Calculations on Pb3Sn2Se5 (space group C2/m) with DFT-PBEsol yield a volume of 27.6 Å³/atom.
Calculations on lithium aluminum disulfide (space group R3m) with SevenNet-0 (machine-learned potential) yield a volume of 20.2 Å³/atom.
With r2SCAN+D3(BJ), we obtain for Mg6Te5Se (space group P31m) a volume of 31.8 Å³/atom.
With SevenNet-0 (machine-learned potential), we obtain for vacancy-ordered double perovskite rubidium hafnium chloride (space group Fm-3m) a volume of 31.3 Å³/atom.
Calculations on Cs3OCl (space group P63/mmc) with SevenNet-l3i5 (machine-learned potential) yield a volume of 38.4 Å³/atom. In experiments on Cs3OCl (Pnma), the volume is 34.30 Å³/atom (diffraction).
With PET-MAD-S 1.6 (machine-learned potential), we obtain for In2AlGaAs2Sb2 (space group Pm) a volume of 28.8 Å³/atom.
Calculations on intermetallic Ti4Fe3Co (space group Im-3m) with PET-OMat-S (machine-learned potential) yield a volume of 13.0 Å³/atom.
Calculations on hafnium zirconium niobium nitride (HfZrNbN3) (space group I4mm) with DFT-PBEsol yield a volume of 11.3 Å³/atom.
Calculations on intermetallic PdAu2 (space group I4/mmm) with EAM (force field) yield a volume of 16.2 Å³/atom.
With DFT-PBEsol, we obtain for tantalum titanium niobium boride (Ta2TiNbB4) (space group P2/m) a volume of 11.7 Å³/atom.
With DFT-PBEsol, we obtain for spinel cadmium indate (space group Fd-3m) a volume of 14.2 Å³/atom. As measured, it has a volume of 13.75 Å³/atom (diffraction).
Calculations on manganese bismuth telluride (MnBi2Te4) (space group R-3m) with SevenNet-l3i5+D3(BJ) (machine-learned potential) yield a volume of 29.8 Å³/atom. Experiment gives it a volume of 31.69 Å³/atom (diffraction).
Calculations on intermetallic IrPd (space group P4/mmm) with DFT-PBEsol yield a volume of 14.2 Å³/atom.
With SevenNet-0+D3(BJ) (machine-learned potential), we obtain for Ga2Al2Sb3As (space group Cm) a volume of 27.3 Å³/atom.
With PBE+D3(BJ), we obtain for In2SeS (space group Cm) a volume of 24.5 Å³/atom.
With PBE+D3(BJ), we obtain for tin lead oxide (Sn3PbO4) (space group I4mm) a volume of 18.2 Å³/atom.